Computed values

- AsI3 [R-3, rhombohedral]: BEEF-vdW formation energy per atom -0.20 eV atom⁻¹ [measured: formation enthalpy = -58.2 kJ/mol (D0_5, trigonal, 298 K)]
- diopside (CaMgSi2O6): AM05 bulk modulus 99 GPa [measured: bulk modulus = 112.4 GPa (single crystal, single-crystal X-ray P-V data to 9.97 GPa)]
- TiOCl [Pmmn, orthorhombic]: r2SCAN+U+rVV10 volume per atom 17.1 A^3/atom [measured: volume = 17.06 Å³/atom (diffraction)]
- Bi2I4O13 [P2_12_12_1, orthorhombic]: B3LYP theoretical minimum direct band gap 4.97 eV
- Pb2O3 [P21/c]: optB88-vdW volume per atom 16.0 A^3/atom [measured: volume = 15.28 Å³/atom (diffraction)]
- Ni2NbSn [Fm-3m]: vdW-DF-cx a-axis length 6.130 angstrom [measured: a = 6.16 Å (experimental value quoted from Boff 1996)]
- Laves phase CsBi2: LDA a-axis length 9.511 angstrom [measured: a = 9.76 Å (C15 Cu2Mg type)]
- Ti2Ga [P6_3/mmc, hexagonal]: r2SCAN unit-cell parameter c 5.476 angstrom [measured: c = 5.501 Å (B8_2 (Ni2In type))]